Task: estimate the r2SCAN result for F6 K2 La1 Na1 (P4/mbm, #127).
Answer: energy of formation -3.50 eV per atom

Task: estimate the HSE06 result for post-perovskite magnesium metagermanate (+1% biaxial strain in the (001) plane).
Answer: calculated smallest direct gap 4.540 eV
When unstrained MgGeO3 (Pbca) is measured, the optical gap is 5.68 eV (polycrystal, 295 K, diffuse reflectance).

Q: What does HSE06 give for K$_{2}$PdS$_{2}$ (Immm, no. 71) (remark: doubtful: it includes the strain energy of another functional's geometry)?
A: The energy of formation is -1.04 eV per atom.

Task: estimate the r2SCAN+D3(BJ) result for SnZr$_{2}$S$_{3}$Se$_{3}$ (R3, no. 146).
Answer: volume 24.6 Å³ per atom

Q: What does HSE06+D3(BJ) give for TaSn$_{3}$S$_{2}$Se$_{6}$ (P3m1, no. 156) (at 3 GPa)?
A: The density of states within about 0.4 eV of the Fermi level is 0.139 states/eV per atom.

Q: What does HSE06 give for ordered Hg$_{0.4}$Mg$_{0.6}$Se (R3m, no. 160) (remark: doubtful: it includes the strain energy of another functional's geometry)?
A: The energy of formation is -0.97 eV per atom.

Q: What does GLLB-SC give for post-perovskite CaPtO$_{3}$ (+2.25% shear strain between [100] and [010])?
A: The hole mass (harmonic mean over directions) is 2.420 m_e.

Q: What does SevenNet-0 (machine-learned potential) give for Mn$_{2}$IrCo$_{2}$PtAl$_{2}$ (P$\bar{4}$m2, no. 115) (remark: without LO-TO splitting)?
A: The top optical phonon is 276 cm⁻¹.

Task: estimate the r2SCAN result for Ni$_{5}$Cu$_{3}$ (R$\bar{3}$m, no. 166) (remark: doubtful: it includes the strain energy of another functional's geometry).
Answer: energy of formation 0.06 eV per atom

Task: estimate the PET-OMat-S (machine-learned potential) result for Y$_{2}$CuAl (P4/mmm, no. 123).
Answer: volume 22.3 Å³ per atom

Q: What does rVV10 give for ordered ZrTaTe$_{0.25}$Se$_{0.75}$ (I4mm, no. 107)?
A: The density of states within about 0.4 eV of the Fermi level is 0.654 states/eV per atom, the shear modulus (Hill average) is 42.93 GPa, the Young's modulus (Hill average) is 106.0 GPa, the elastic constant C11 is 231.3 GPa, the elastic constant C13 is 35.43 GPa and the elastic constant C33 is 59.03 GPa.

Q: What does PBEsol+DMFT give for La2PdCuO6 (R-3)?
A: The largest lasting moment of a d shell in the paramagnet is 0.808 μB and the largest instantaneous moment of a d shell is 1.115 μB.

Task: estimate the r2SCAN result for TaCr$_{7}$ (I4/mmm, no. 139) (at 6 GPa).
Answer: density of states within about 0.2 eV of the Fermi level 0.559 states/eV per atom, shear modulus (Hill average) 122.4 GPa, Young's modulus (Hill average) 321.1 GPa, elastic constant C11 432.4 GPa, elastic constant C12 253.2 GPa and elastic constant C13 168.6 GPa

Q: What does HISS give for C18H4F4N4S4 (P-1) (at 3 GPa)?
A: The mean electron mass is 1.53 electron masses.

Q: What does HSEsol give for Mo$_{2}$Ru$_{7}$Co (P3m1, no. 156)?
A: The density of states within about 0.2 eV of the Fermi level is 0.648 states/eV per atom, the spin polarisation near the Fermi level is 1.05 % and the largest spin moment on one atom is 2.050 μB.

Task: estimate the r2SCAN result for Sr$_{5}$Cu (P4/mmm, no. 123).
Answer: density 3.082 g/cm³, mean distance to the nearest neighbour 3.670 Å, lattice constant a 3.995 Å, lattice constant c 16.93 Å and mean distance from the Cu site to its 8 nearest neighbours 3.345 Å

Task: estimate the revTPSS result for TiNbSi$_{2}$As$_{2}$ (P4mm, no. 99) (remark: doubtful: it includes the strain energy of another functional's geometry).
Answer: energy of formation -0.74 eV per atom

Task: estimate the PBEsol result for TaTiNb$_{5}$Pd (Immm, no. 71).
Answer: density of states within about 0.2 eV of the Fermi level 1.254 states/eV per atom

Q: What does LDA give for AgF$_{2}$H (R$\bar{3}$m, no. 166) (-1% biaxial strain in the (0001) plane)?
A: The volume is 13.2 Å³ per atom.

Task: estimate the AM05 result for CaCuAuGeS4 (C2) (remark: doubtful: it includes the strain energy of another functional's geometry).
Answer: energy of formation -0.62 eV per atom

Task: estimate the HSE06 result for M-niobia (I4/mmm, no. 139) (+1% uniaxial strain along [110]).
Answer: volume 14.1 Å³ per atom
As measured, unstrained Nb2O5 (I4/mmm) has a volume of 14.29 Å³/atom (diffraction).

Q: What does PBEsol give for TiGeO4 (I-4)?
A: The shear modulus (Hill average) is 9.43 GPa, the Young's modulus (Hill average) is 21.57 GPa, the elastic constant C11 is 34.91 GPa, the elastic constant C12 is -16.00 GPa and the elastic constant C13 is 5.48 GPa.

Task: estimate the r2SCAN result for GdLaO$_{3}$ (P6$_{3}$/mmc, no. 194).
Answer: net moment 1.40 μB per atom

Task: estimate the PBEsol result for SrNiTeO6 (P312).
Answer: lowest optical phonon at the zone centre (negative if imaginary) 123.9 cm⁻¹

Q: What does PBEsol give for Ag$_{2}$CuF$_{4}$ (Cmce, no. 64) (+1% biaxial strain in the (001) plane)?
A: The net moment is 0.14 μB per atom.

Task: estimate the OFR2 result for CrFeIr$_{2}$ (P2/m, no. 10) (remark: doubtful).
Answer: density of states within about 0.2 eV of the Fermi level 0.874 states/eV per atom, spin polarisation near the Fermi level 4.44 % and largest spin moment on one atom 2.141 μB

Q: What does WC give for ordered W$_{1.5}$Mo$_{1.5}$Ni (P4mm, no. 99)?
A: The density of states within about 0.2 eV of the Fermi level is 0.822 states/eV per atom.

Task: estimate the MACE-MPA-0 (machine-learned potential) result for CdAl$_{4}$As$_{2}$P$_{2}$S (Pm, no. 6) (+1.5% biaxial strain in the (001) plane, other dimensions held).
Answer: energy relative to the unstrained cell 5.871 meV/atom and mean in-plane stress, positive in tension 2.678 GPa

Task: estimate the HSE06 result for Li$_{2}$HPS$_{4}$ (P1, no. 1).
Answer: calculated smallest direct gap 3.776 eV and hole mass (harmonic mean over directions) 1.389 m_e

Task: estimate the LDA result for W$_{2}$PtAl$_{3}$ (R$\bar{3}$m, no. 166).
Answer: density of states within about 0.2 eV of the Fermi level 0.504 states/eV per atom

Task: estimate the optB88-vdW result for Ni$_{2}$Te (Cmcm, no. 63) (on the lattice of Ni2Se).
Answer: density of states within about 0.2 eV of the Fermi level 0.961 states/eV per atom

Q: What does PET-OMat-S (machine-learned potential) give for Ni$_{5}$Al$_{2}$In (Cmmm, no. 65)?
A: The bulk modulus is 155 GPa.